| compound | symmetry | case | method | remark | result | experimental value |
|---|---|---|---|---|---|---|
| delta3-molybdenum mononitride | - | under uniaxial strain of +1.2% in the [0001] direction | DFT-PBEsol | - | lattice constant a 5.661 Å; lattice constant c 5.698 Å; density 9.237 g/cm³; mean distance to the nearest neighbour 2.140 Å; shortest distance from N to its first shell of neighbours 2.124 Å; longest distance from N to its first shell of neighbours 2.213 Å | unstrained MoN (hexagonal): density 9.18 g/cm³ (theoretical (full) density); unstrained MoN (hexagonal, N superlattice, P63mc): a = 5.725, c = 5.608 Å |
| TiNi | P-6m2 | - | DFT-PBE | - | density of states within about 0.2 eV of the Fermi level 1.462 states/eV per atom; mean Fermi velocity 1.977 10⁵ m/s | - |
| TaNb3P4 | C2 | +2% uniaxial strain along [100], other dimensions held | PET-OMAD-S (machine-learned potential) | - | energy relative to the unstrained cell 7.369 meV/atom; uniaxial stress, positive in tension 7.434 GPa | - |
| Al$_{3}$As$_{2}$P | P3m1 | - | PBE+D3 | - | volume 22 Å³/atom | - |
| GeP$_{4}$SiZn$_{2}$ | Pc | - | MS2 | - | mean electron effective mass 0.44 m_e | - |
| lithium chloride (LiCl) | I4/mmm | - | DFT (LDA) | - | formation energy -2.0 eV/atom | LiCl (cubic, Fm-3m): formation enthalpy -408 kJ/mol |
| ruthenium cobalt nickel silicide (RuCo$_{2}$Ni$_{2}$Si$_{10}$) | R3m | biaxial ε$_{∥}$ = +1.2%, (0001) plane | DFT-PBEsol | - | density of states within about 0.4 eV of the Fermi level 0.306 states/eV per atom; energy relative to the unstrained cell 2.743 meV/atom; mean in-plane stress, positive in tension 2.997 GPa | - |
| BaMg4Si3 | P4/mmm | - | DFT-PBE | - | volume 23 Å³/atom | volume 22.90 Å³/atom (293 K, diffraction) |
| Pt$_{2}$NiAg$_{2}$Cu$_{7}$ intermetallic | Pmmm | biaxial ε$_{∥}$ = -2.4%, (001) plane | EAM (force field) | - | volume 13 Å³/atom | - |
| tin silicide (SnSi$_{2}$) | C2/m | - | DFT-PBE | - | volume 25 Å³/atom | - |
| Al$_{2}$Ge$_{2}$Te$_{5}$ | P$\bar{3}$m1 | - | rVV10 | - | lattice constant a 4.162 Å; lattice constant c 17.00 Å; density 5.450 g/cm³; mean distance to the nearest neighbour 2.899 Å | - |
| strontium lead tin oxide (Sr$_{2}$PbSnO$_{6}$) | I4/m | - | SevenNet-0 (machine-learned potential) | without LO-TO splitting | highest zone-center phonon frequency 657 cm-1 | - |